* L12 Pt<sub>3</sub>Cr (Pm-3m), +1.5% biaxial strain in the (001) plane: r2SCAN+SOC magnetic moment 0.76 μB per atom; vs expt.: unstrained Cr0.25Pt0.75 (Pm-3m): saturation moment per atom 0.63 μB (spontaneous magnetization)
* Sc3AlIr4 (Im-3m): PET-OMAD-S (machine-learned potential) shear modulus (Hill average) 84.11 GPa, Young's modulus (Hill average) 218.7 GPa, highest zone-centre vibration of the computed cell 309.5 cm⁻¹, energy of mixing from ScIr and AlIr in the Pm-3m structure 7.028 meV/atom, Poisson's ratio (Hill average) 0.300, longitudinal speed of sound in a polycrystal 4.851 km/s
* Ti<sub>2</sub>Nb (Fd-3m): HSE06 magnetic moment 0.84 μB per atom
* Mg<sub>2</sub>TeS (Cm): PET-OMAD-S+D3(BJ) (machine-learned potential) highest zone-centre vibration of the computed cell 357.9 cm⁻¹
* Cd2Zn2SeTe3 (R3m): TASK hole mass (harmonic mean over directions) 0.324 m_e
* Pt<sub>3</sub>SeS<sub>3</sub>Te<sub>2</sub> (P3m1), +2.4% biaxial strain in the (0001) plane: rVV10 (remark: without LO-TO splitting) highest zone-center phonon 270 cm⁻¹
* TaAgCu4 (F-43m): r2SCAN density 11.41 g/cm³, mean distance to the nearest neighbour 2.546 Å, lattice constant a 6.812 Å, mean distance from the Ag site to its 16 nearest neighbours 2.855 Å
* ZrSc<sub>2</sub>N<sub>2</sub> (R-3m): PET-MAD-S 1.6 (machine-learned potential) formation energy -1.68 eV per atom
* PbCdAg<sub>2</sub>O<sub>4</sub> (I-42m): PBEsol (remark: doubtful: the cell is unstable against strain in DFT) elastic constant C11 86.17 GPa, elastic constant C12 86.79 GPa, elastic constant C13 86.59 GPa, elastic constant C33 113.8 GPa, elastic constant C44 -37.84 GPa
* Bi<sub>4</sub>Sc<sub>6</sub>SeS (C2/m): PBEsol bulk modulus 73 GPa
* Zn<sub>4</sub>BeTe<sub>5</sub> (I-4m2): r2SCAN formation energy -0.53 eV per atom
* Be<sub>2</sub>FrBO<sub>3</sub>F<sub>2</sub> (R32): r2SCAN+D3(BJ) (remark: without LO-TO splitting) highest zone-center phonon 1300 cm⁻¹
* Ga<sub>2</sub>Nb<sub>3</sub>TaB<sub>2</sub> (Cm): PBEsol formation energy -0.48 eV per atom
* PtNbTa<sub>2</sub> (P4/mmm): PBEsol lowest optical phonon at the zone centre (negative if imaginary) 68.29 cm⁻¹
* AlGa<sub>4</sub>YN<sub>6</sub> (P3m1): r2SCAN formation energy -0.87 eV per atom
* In4PBi3 (P-43m): PBEsol lowest optical phonon at the zone centre (negative if imaginary) 24.68 cm⁻¹
* cubic titanium trialuminide, +3% shear strain between [110] and [001]: HSEsol density of states within about 0.2 eV of the Fermi level 0.489 states/eV per atom, mean Fermi velocity 5.784 10⁵ m/s, energy relative to the unstrained cell 3.480 meV/atom, shear stress 2.590 GPa
* Fe5Li (P4/mmm): r2SCAN density 6.361 g/cm³, mean distance to the nearest neighbour 2.444 Å, lattice constant a 2.444 Å, lattice constant c 12.50 Å, mean distance from the Fe site to its 12 nearest neighbours 2.603 Å
* GeTiO<sub>4</sub> (Cc), -1% biaxial strain in the (100) plane: r2SCAN (remark: without LO-TO splitting) highest zone-center phonon 1023 cm⁻¹
* TlZnCsF<sub>4</sub> (I4mm): PET-MAD-S 1.6 (machine-learned potential) lowest optical phonon at the zone centre (negative if imaginary) 36.06 cm⁻¹
* CoIr<sub>5</sub> (P4/mmm): PET-OMat-S (machine-learned potential) volume 13.9 Å³ per atom
* Zn<sub>2</sub>Hg<sub>2</sub>Se<sub>3</sub>Te (P-4m2): PET-OMat-S (machine-learned potential) elastic constant C44 25.27 GPa, Poisson's ratio (Hill average) 0.320, longitudinal speed of sound in a polycrystal 3.283 km/s, transverse speed of sound in a polycrystal 1.688 km/s, elastic Debye temperature 184.4 K
* Pb2SeS3 (Pm): SG4 computed band gap 0.53 eV
* B1 yttrium(III) nitride: rVV10 volume 15.0 Å³ per atom; vs expt.: volume 14.50 Å³/atom (diffraction)